Computed values

Calculations on the silver gold telluride Ag3AuTe2 [R32] with DFT-PBEsol yield a highest zone-center phonon frequency of the computed cell of 186.6 cm^-1.

Calculations on Al2In2N3Sb [Cm] with DFT-HSE06 yield a density of states within about 0.2 eV of the Fermi energy of 0.151 states/eV per atom.

Calculations on Ca2GeP2Pd4Si [Amm2] with SevenNet-0 (machine-learned potential) (remark: without LO-TO splitting) yield a maximum zone-center phonon frequency (no LO-TO splitting) of 362 cm^-1.

Measurements on Al2O3 (C2/m) find a density of 3600 kg/m³ (θ, approximate value) and a = 11.854, b = 2.904, c = 5.622 Å (neutron powder diffraction, on the paper's own axes). With DFT-r2SCAN, we obtain for theta-Al2O3 a ρ_calc of 3.616 g/cm^3, a mean NN distance of 1.786 Å, a unit-cell parameter a of 11.81 Å, a lattice constant b of 2.909 Å, a cell length c of 5.620 Å and a conventional-cell β of 104.1 deg.

With DFT-r2SCAN, we obtain for Fe8Ga2AlZn [P-1] a V/N of 12.2 A^3/atom.

With DFT-PBEsol, we obtain for Al2GaB2P5 [Cm] a V/N of 16.4 A^3/atom.

With DFT (LDA), we obtain for CN3V4 [P2/m] a density of states within about 0.2 eV of the Fermi energy of 0.553 states/eV per atom.

With DFT-HSE06, we obtain for NbVW intermetallic [Imma] a calculated E_gap of 0.00 eV.

With DFT-r2SCAN, we obtain for BaCaIr2Ge6 [Amm2] (at 12 GPa) a unit-cell parameter a of 6.144 Å, a lattice constant b of 6.113 Å, a cell length c of 9.819 Å, a ρ_calc of 8.985 g/cm^3, a mean NN distance of 2.544 Å and a shortest Ca nearest-neighbour distance of 3.178 Å.

Calculations on A15 Fe with PET-OMat-S (machine-learned potential) (remark: without LO-TO splitting) yield a maximum zone-center phonon frequency (no LO-TO splitting) of 359 cm^-1.

Calculations on F6NNiO2 [Cmmm] (at p = 1.5 GPa) with r2SCAN+D3(BJ) yield a softest optical mode frequency at q = 0 (negative if unstable) of 26.36 cm^-1.

With DFT (LDA), we obtain for the calcium cadmium oxide Ca2CdO3 [Immm] an electron effective mass of 0.49 m0.

Calculations on Li2MgCdAs2 [P-4m2] with DD-r2SCANH yield a calculated E_gap of 1.78 eV.

Calculations on Ca2PtAu3 [R-3m] with DFT-PBEsol yield a ρλ figure of merit for basal-plane transport of 14.36 10⁻¹⁶ Ω m², a c-axis resistivity–mean free path product of 21.83 10⁻¹⁶ Ω m², an isotropic Poisson ratio (VRH) of 0.331, a polycrystalline longitudinal sound velocity of 3.729 km/s, a vt (polycrystal) of 1.874 km/s and a Debye temperature from elastic wave velocities of 230.9 K.

With DFT-PBEsol, we obtain for Cs3F2Cl [P-3m1] an electron effective mass of 0.40 m0.

With SG4, we obtain for Ba2Al4Si3As [P-4m2] an E_f of -0.35 eV/atom.

With DFT-PBEsol, we obtain for Ta4CN [P-3m1] an electrical resistivity at 300 K of 16.5 μΩ cm.

Experimentally, YVO4 (I41/amd) has a thermal conductivity of 9.5 W/(m K) (single crystal, along c, undoped, approximate literature average), a thermal conductivity of 8.9 W/(m K) (in the basal plane, 295 K, quasi-one-dimensional flash method) and a thermal conductivity of 12.1 W/(m K) (along c, 295 K, quasi-one-dimensional flash method). Calculations on scheelite-type YVO4 [I41/a] with PET-OMAD-S (machine-learned potential) yield an orientation-averaged phonon thermal conductivity at 300 K of 6.560 W/(m·K), a phonon thermal conductivity perpendicular to the c-axis at 300 K of 7.183 W/(m·K), a κL along the c axis at 300 K of 5.315 W/(m·K) and an average κL at 300 K (isotopically pure) of 6.564 W/(m·K).

In experiments on unstrained CuCrO2 (R-3m), the volume is 10.91 Å³/atom (diffraction). With DFT-r2SCAN, we obtain for CuCrO2 [Cmcm] (+3% uniaxial strain along [100]) a V/N of 11.0 A^3/atom.

With rVV10, we obtain for the tungsten zirconium telluride WZrTe4 [R3m] an E_f of -0.31 eV/atom.

Calculations on the barium cerium selenide BaCe2Se3 [P-3m1] with MACE-MPA-0 (machine-learned potential) yield a compression modulus of 53 GPa.

Calculations on the potassium indium sulfide KInS [P21/m] (ε_biax = +2% in the (001) plane) with OFR2 yield a strain energy of 0.858 meV/atom and a mean biaxial stress (tension positive) of 0.544 GPa.

Calculations on KNa2Au3SbP [R3m] with HISS yield a V/N of 25.5 A^3/atom.

Calculations on the lutetium zirconium germanide LuZrGe [P4/nmm] with DFT-HSE06 yield a density of states within about 0.2 eV of the Fermi energy of 0.400 states/eV per atom.